DFT results

According to PBE+D3(BJ), VHfSSe3 (P3m1) (spins ferromagnetic) has a calculated band gap of 0.0 eV.
According to DFT (PBEsol), Ba2O6SnTi (No. 123) (ε_biax = +3% in the (001) plane) has a strain normal to the (001) plane of -1.781 %.
At the DFT (PBE) level, phenacite-type germanium nitride (ε_biax = +0.5% in the (0001) plane) shows a calculated band gap of 1.9 eV.
According to HSE03, ordered CuIn0.5Ga0.5O2 (No. 164) has a calculated band gap of 1.4 eV.
According to DFT (PBEsol), rock-salt TiN (Fm-3m) has a density of states within about 0.2 eV of the Fermi level of 0.401 states/eV per atom, a mean Fermi velocity of 7.365 10⁵ m/s, a shear modulus (Hill average) of 201.7 GPa, a Young's modulus (Hill average) of 494.9 GPa, an elastic constant C11 of 644.0 GPa and an elastic constant C12 of 131.2 GPa. In the lab, it shows a shear modulus of 173 GPa (Brillouin scattering), a Young's modulus of 440 GPa, a C11 of 625 GPa (cubic) and a C12 of 171 GPa (cubic).
According to GW (G0W0 from PBE), HfZr3O8 (P-4m2) (+1.5% biaxial strain in the (001) plane) has a calculated smallest direct gap of 5.438 eV.
At the DFT (PBE) level, a two-dimensional crystal of O4Sn3Zn shows a mean electron effective mass of 0.66 m_e.
At the DFT-LDA level, LaLiOS (No. 129) shows a calculated smallest direct gap of 3.020 eV.
According to AM05, O3Rb2Sn2 (No. 166) (remark: doubtful: the differences between the cells may be largely numerical noise or rounding) has a mean electron effective mass of 0.33 m_e.
At the revPBE level, Au2La3NaO6 (No. 12) shows a mean electron effective mass of 0.80 m_e.
According to DFT-LDA, CaCuO2 (P4/mmm) (+3.6% biaxial strain in the (001) plane) has a volume of 12 Å³/atom.
At the DFT (PBE) level, antiperovskite Mn3GaC (Pm-3m) (on the lattice of Mn3GaN) shows a mean distance to the nearest neighbour of 2.041 Å and a mean distance from the C site to its 6 nearest neighbours of 1.884 Å.
At the DFT-LDA level, C8PbSi7 (No. 156) shows a bulk modulus of 206 GPa.
At the revPBE level, Ag4OS (No. 215) shows a hole mass (harmonic mean over directions) of 0.462 m_e.
At the AM05 level, NbO8TiV2 (No. 35) ([001] axis strained uniaxially by -2%) shows a density of states within about 0.4 eV of the Fermi level of 0.409 states/eV per atom, a spin polarisation near the Fermi level of 72.43 % and a largest spin moment on one atom of 1.317 μB.
At the MACE-MPA-0 (machine-learned potential) level, a sheet of CuAlPBr (-1% biaxial strain in its plane) shows an energy relative to the unstrained cell of 0.562 meV/atom and a mean in-plane stress, positive in tension of -0.289 N/m.
According to DFT (PBE), Ge2O6SnZr (No. 123) has a shear modulus (Hill average) of 67.86 GPa, a Young's modulus (Hill average) of 177.8 GPa, an elastic constant C11 of 244.9 GPa, an elastic constant C12 of 142.6 GPa and an elastic constant C13 of 85.76 GPa.
According to DFT (PBE), La2NiS6Si (No. 123) has a calculated band gap of 0.0 eV.
According to DFT (PBE), AsKMg (No. 129) (ε_biax = +3% in the (100) plane) has a calculated smallest direct gap of 0.853 eV.
According to MACE-MPA-0 (machine-learned potential), CoNi2Cu (P4mm) (-3% biaxial strain in the (001) plane) has a volume of 11 Å³/atom.
At the DFT (PBE) level, hcp nickel (FM spin arrangement) shows a density of states within about 0.4 eV of the Fermi level of 1.703 states/eV per atom, a spin polarisation near the Fermi level of -72.28 % and a largest spin moment on one atom of 0.661 μB. When Ni (Fm-3m) is measured, the ordered moment is 0.62 μB (for Ni, neutron scattering).
According to PBE+D3(BJ), ordered Zn0.25Cd0.75Te (No. 215) (remark: without LO-TO splitting) has a highest zone-center phonon frequency of 167 cm-1.
According to SCAN, AgCuInSn (No. 6) (under 2 GPa) has a density of states within about 0.2 eV of the Fermi level of 0.326 states/eV per atom.
At the DFT (PBE) level, Co5Fe6Ni (No. 47) ([010] axis strained uniaxially by -0.8%) shows a net magnetic moment of 2.2 μB/atom.